First-principles data

Experimentally, TaCo2 (Fd-3m) has a volume of 12.59 Å³/atom (diffraction). Within r²SCAN, C15 TaCo2 (Fd-3m) is found to have an atomic volume of 13 Å3/atom.
InBa<sub>3</sub>O (Pm-3m) was studied in PET-OMAD-S (machine-learned potential), where its atomic volume equals 32 Å3/atom.
Within PBEsol, CdMnFr<sub>2</sub>BrCl<sub>5</sub> (Cm) is found to have an atomic volume of 30 Å3/atom.
Within LDA, CdTlF<sub>2</sub>Cl (P4mm) is found to have an atomic volume of 20 Å3/atom.
ZnMgNa<sub>2</sub>As<sub>2</sub> (P-4m2) was studied in MS2, where its atomic volume equals 21 Å3/atom.
V<sub>2</sub>O (P-3m1) was studied in PBEsol, where its atomic volume equals 10 Å3/atom.
Within PBEsol, Ag2Se3Mo3O16 (C2) is found to have an atomic volume of 14 Å3/atom.
Within r2SCAN+D4, SiC<sub>2</sub>N<sub>4</sub> (Pn-3m) is found to have an atomic volume of 21 Å3/atom.
In<sub>2</sub>CuCo (Imm2) was studied in PBEsol, where its atomic volume equals 17 Å3/atom.
LaYH4 (P4/mmm) (1 + 1 superlattice) was studied in vdW-DF-C09, where its atomic volume equals 13 Å3/atom.
Within r2SCAN+D3(BJ)-ATM, Rh<sub>6</sub>Lu<sub>2</sub>YCa<sub>3</sub> (Cmmm) is found to have an atomic volume of 19 Å3/atom.
Within MACE-MPA-0 (machine-learned potential), PbCu<sub>2</sub>GeCl<sub>6</sub> (R-3) is found to have an atomic volume of 27 Å3/atom.